GFN1-xTB (tight binding) run on WMoSe4 (P-6m2), (0001) biaxial strain, ε_∥ = +4.5%, ε_⊥ = 0 finished: calculated lowest direct band-gap energy E_dir = 0.912 eV; vs measured: unstrained WMoSe4 (alloy, P63/mmc): smallest direct gap = 1.56 eV (optical absorption at room temperature)
RPBE run on HfSiC2 (P3m1) finished: calculated lowest direct band-gap energy E_dir = 0.885 eV